Simulation summary

formula; functional; atomic volume [Å³ per atom]; expt.
cuprite copper(I) oxide; PET-OMat-S (machine-learned potential); 13; volume 12.97 Å³/atom (diffraction)